compound & space group & system & method & remark & atomic volume [Å³ per atom] & experiment \\
\hline
HfCr3Al2C2 & P3m1 & - & HSEsol+SOC & - & 11.8 & - \\
monoclinic CdSiO$_3$ & - & uniaxial strain ε = -1% along [010] & DFT (PBEsol) & - & 12.7 & unstrained CdSiO3 (P21/c): volume = 12.62 Å³/atom (293 K, diffraction) \\
tetragonal Mg2 S2 Sn1 Te1 & I4/mmm & - & DFT (r2SCAN) & - & 23.6 & - \\
Be2HgSSe2 & Cmc21 & - & DFT (r2SCAN) & - & 19.5 & - \\
rock salt GeTe & - & under 2 GPa pressure & rev-vdW-DF2 & - & 25.8 & GeTe (Fm-3m) at ambient pressure: volume = 27.27 Å³/atom (diffraction) \\
YBiO2Se & Cmcm & - & DFT (PBEsol) & - & 17.6 & - \\
orthorhombic SrCuO$_2$ & - & uniaxial strain ε = -1% along [010] & DFT (PBEsol) & doubtful & 13.1 & - \\
NaLi3Au4Br8 & R-3m & -1.2% biaxial strain in the (0001) plane & vdW-DF2 & - & 29.9 & - \\
orthorhombic ordered Mg$_{0.25}$Cd$_{0.75}$ & Pmmn & - & PET-MAD-S 1.6 (machine-learned potential) & - & 20.9 & Mg0.25Cd0.75 (P63/mmc): volume = 21.22 Å³/atom (diffraction) \\
orthorhombic Fe3 O1 Si1 & Cmcm & - & DFT (PBEsol) & - & 10.2 & - \\
orthorhombic Bi1 Ca1 Co1 La2 & Imma & - & DFT (r2SCAN) & - & 29.4 & - \\
tetragonal Co1 Fe1 Si1 Zr1 & P4$_2$22 & - & DFT (PBEsol) & - & 12.8 & - \\
CoPtNi2Si4 & Fmm2 & I4mm order with 100% unlike pairs & DFT (PBEsol) & doubtful: it relaxed to a cell whose proportions differ from the given one's by over 8% & 11.9 & - \\
CuAuAl2Se4 & I-4 & at 2 GPa & hybrid DFT (HSE06) & - & 22.4 & - \\
LiO2 & Fm-3m & - & MACE-MPA-0 (machine-learned potential) & - & 10.1 & volume = 8.59 Å³/atom (diffraction) \\
monoclinic Ir1 La4 O7 & C2/m & under 6 GPa pressure & MACE-MPA-0 (machine-learned potential) & - & 14.9 & - \\
Ba3CaTe4 & P4/mmm & - & hybrid DFT (HSE06) & - & 41.1 & - \\
trigonal C2 Cr1 N2 Nb3 & P3m1 & ferromagnetic (0001) sheets with alternating magnetization & DFT (PBEsol) & - & 10.2 & - \\
Mn2Co3Ge & P-3m1 & - & MACE-MPA-0 (machine-learned potential) & - & 11.8 & - \\
rhombohedral Au1 Co1 Sn6 & R$\bar{3}$ & - & hybrid DFT (HSE06) & - & 23.8 & - \\
Cd2Pb3SnS6 & P3m1 & - & PET-OMAD-S (machine-learned potential) & - & 23.2 & - \\
triclinic C$_{30}$H$_{20}$OTe & P$\bar{1}$ & - & r2SCAN+D3(BJ) & - & 10.0 & - \\
trigonal Au2 Co1 In1 Pd1 & P3m1 & uniaxial strain ε = -1% along [0001] & HISS & - & 18.4 & - \\
orthorhombic ordered Ba$_{0.5}$Sr$_{0.5}$BF$_5$ & Imm2 & - & PET-MAD-S 1.6+D3(BJ) (machine-learned potential) & - & 12.8 & - \\
tetragonal Ca1 O4 S1 & I4$_1$/a & - & DFT (r2SCAN) & - & 11.4 & Ca1 O4 S1 (Cmcm): volume = 12.72 Å³/atom (diffraction) \\
orthorhombic As3 Ga4 In1 N2 & Imm2 & - & PET-OMat-S (machine-learned potential) & - & 19.2 & - \\
Nb3GeO6 & P6322 & - & DFT (r2SCAN) & - & 13.2 & - \\
orthorhombic Ba2 Bi2 Pb1 & Cmc2$_1$ & - & DFT (r2SCAN) & - & 41.5 & - \\
beta-BiFeO3 & Pnma & at 4 GPa & DFT (r2SCAN) & not the ground state & 11.8 & BiFeO3 (R3c) at ambient pressure: volume = 12.48 Å³/atom (diffraction) \\
monoclinic Ca2 O10 Sb2 U1 & C2/m & - & PBEsol+U & - & 14.1 & - \\
cubic Pt2 Sc1 Zn1 & Fm$\bar{3}$m & - & DFT (r2SCAN) & - & 16.0 & - \\
Zn2TiO4 & P4322 & -1.5% biaxial strain in the (001) plane & DFT (r2SCAN) & - & 10.7 & unstrained Zn2TiO4 (P4322): volume = 10.81 Å³/atom (diffraction) \\